Simulation summary

crystal  symmetry  case  method  remark  result  experimental value
tetragonal Ba2ZrTiO6  P4/mmm, No. 123  +1% [001] uniaxial strain  rigid-ion Morse (force field)  -  average volume per atom 13.9 Å³ per atom  -
D022 TaNi3  I4/mmm, No. 139  -  GGA-PBEsol  -  product of resistivity and electron mean free path in the ab plane 12.08 10⁻¹⁶ Ω m²; product of resistivity and electron mean free path along the c direction 16.27 10⁻¹⁶ Ω m²  -
trigonal BiGaN2  P3m1, No. 156  -  DFT-LDA  -  ρ_calc 8.339 g/cm³; ⟨dNN⟩ 2.034 angstrom; lattice parameter a 3.301 angstrom; unit-cell edge length c 6.473 angstrom; average nearest-neighbor distance at the 4-coordinate Bi site 2.402 angstrom  -
fluoroperovskite cesium calcium fluoride  -  -  GGA-PBE  -  average volume per atom 19.2 Å³ per atom  -
monoclinic Sn2C3Si3  Cm, No. 8  -  DFT-LDA  -  average volume per atom 14.7 Å³ per atom  -
rhombohedral Sn3Si4Ge7  R3m, No. 160  R3m atomic arrangement with 29% mixed pairs  MACE-MPA-0 (machine-learned potential)  -  B0 64 GPa  -
trigonal Ti3MoS7Se  P3m1, No. 156  -  GFN1-xTB (tight binding)  doubtful: it relaxed to a cell whose proportions differ from the given one's by over 8%  average volume per atom 17.6 Å³ per atom  -
tetragonal Cd4SeTe3  P-4m2, No. 115  constrained to the Hg4SeTe3 lattice  GGA-PBEsol  -  hole eff. mass (directional harmonic avg.) 0.123 m₀; polycrystalline shear modulus in the Voigt-Reuss-Hill approximation 14.59 GPa; E_VRH 39.11 GPa; elastic stiffness constant C11 65.16 GPa; elastic stiffness constant C12 23.69 GPa  -
trigonal Hg4SSeTe2  P3m1, No. 156  -  GGA-PBEsol  doubtful: it includes the strain energy of another functional's geometry  heat of formation -0.16 eV/atom  -
Li2MgSb2O7  I4/mmm  at 6 GPa  GGA-PBE  -  lattice parameter a 3.892 angstrom; unit-cell edge length c 17.71 angstrom; ρ_calc 4.875 g/cm³; ⟨dNN⟩ 2.010 angstrom; minimum distance from O to its nearest neighbors 1.921 angstrom; longest center-to-vertex distance in the O coordination polyhedron 2.022 angstrom  -
phenacite-type germanium nitride  -  under biaxial strain of -1% in the (0001) plane  GGA-PBE  doubtful  strain-induced change in total energy 3.564 meV atom⁻¹  -
delafossite copper aluminum oxide  R-3m, No. 166  under biaxial strain of +1.6% in the (0001) plane  GGA-PBEsol  -  lowest zone-center optical phonon frequency (negative if imaginary) 153.2 1/cm; ⟨ε∞⟩ 5.548; mean long-wavelength refractive index 2.355  unstrained CuAlO2 (R-3m): electronic permittivity 3.6 (single crystal, along c, refractive index from interference fringes)
SnGeSi2O8  Cmmm  -0.8% biaxial strain in the (001) plane  GGA-PBE  -  longest center-to-vertex distance in the Sn coordination polyhedron 2.047 angstrom; strain perpendicular to the (001) plane 0.503 %  -
tetragonal lanthanum copper oxysulfide  P4/nmm, No. 129  -  r2SCAN meta-GGA  -  lattice parameter a 3.976 angstrom; unit-cell edge length c 8.529 angstrom; ρ_calc 6.170 g/cm³; ⟨dNN⟩ 2.381 angstrom  a = 3.993, c = 8.553 Å (ZrCuSiAs type), density 6.14 g/cm³ (measured density)
SnSi5Ge6  Pm  +5.4% shear strain between [010] and [100]  r2SCAN meta-GGA  -  strain-induced change in total energy 12.19 meV atom⁻¹; shear stress τ 3.212 GPa  -
Pb3CdSn2Te6  Amm2  -  GGA-PBE  doubtful  D(E) averaged from about 0.4 eV below to about 0.4 eV above EF 0.108 states/eV per atom  -
B2 AuCd  -  -  DFT-LDA  -  D(E) averaged from about 0.2 eV below to about 0.2 eV above EF 0.243 states/eV per atom; average electron speed at the Fermi level 15.42 10⁵ m/s; polycrystalline shear modulus in the Voigt-Reuss-Hill approximation 17.16 GPa; E_VRH 49.38 GPa; elastic stiffness constant C11 134.9 GPa; elastic stiffness constant C12 134.0 GPa  C11 90.3 GPa (bcc, ordered, single crystal), C12 82.9 GPa (bcc, single crystal, ordered)
hexagonal In2ScAlO6  P-6m2, No. 187  -  GGA-PBEsol  -  heat of formation -2.43 eV/atom  -
hexagonal Ag2O  P-3m1  -  r2SCAN meta-GGA  -  average volume per atom 14.2 Å³ per atom  Ag2O (Pn-3m): volume 17.50 Å³/atom (diffraction)
cubic titanium disilicide  Fm-3m, No. 225  -  GGA-PBEsol  -  D(E) averaged from about 0.2 eV below to about 0.2 eV above EF 1.080 states/eV per atom; average electron speed at the Fermi level 3.392 10⁵ m/s; spin polarisation in the vicinity of the Fermi level 9.49 %; maximum site-projected spin moment 0.143 μ_B  -
Gd5Fe2B6  R-3m  -  PBE+U  -  average volume per atom 15.5 Å³ per atom  -
tetragonal In2AlP3  I-4m2, No. 119  -  GFN1-xTB (tight binding)  -  lowest zone-center optical phonon frequency (negative if imaginary) 56.04 1/cm  -
hexagonal WMoS4  P-6m2, No. 187  -  DFT-LDA  doubtful: it includes the strain energy of another functional's geometry  heat of formation -1.06 eV/atom  -
tetragonal LiBeAs  P4/nmm, No. 129  -  PET-OMat-S (machine-learned potential)  -  average volume per atom 14.5 Å³ per atom  volume 14.57 Å³/atom (diffraction)